crystal  symmetry  theory  result  experiment
AuPb3  I-42m  r2SCAN+rVV10  energy of formation -0.06 eV per atom  formation enthalpy -6.41 kJ/mol, or -0.0166 eV per atom (at 298 K, by solution calorimetry in liquid lead)
Ti<sub>5</sub>Ni<sub>3</sub>Li<sub>4</sub>O<sub>16</sub>  No. 8  HSE06, on the structure from r2SCAN+U, of the electrons alone, at long wavelengths  birefringence 0.272; refractive index 2.242  -